Calculated properties

The (110) surface of Zn2SnSiN4 (Pc) was studied in r²SCAN (remark: may be polar), where its surface energy σ equals 1.78 J/m2.
Experiment gives YAl3 (P63/mmc) a formation enthalpy of -185.6 kJ/mol (Calvet calorimetry). D019 YAl3 (P63/mmc) was studied in r²SCAN, where its ΔEf equals -0.47 eV atom⁻¹.